First-principles data

- Se (P3121): LDA (remark: without LO-TO splitting) highest Γ-point phonon frequency 198 cm⁻¹ [experimental value: highest zone-centre phonon 233 cm⁻¹ (trigonal, vibrational spectroscopy)]
- Ti-Ni compound TiNi (#129), +2% (001) biaxial strain: PBEsol perpendicular strain ε⊥ along the (001) normal -1.823 %
- yttrium scandium aluminum oxide Y₂ScAlO₆ (#123): PBE V/N 11.6 Å³ per atom
- Fe-Co-Ni compound Fe₁₄CoNi (#221): PBE length of lattice vector a 5.688 Å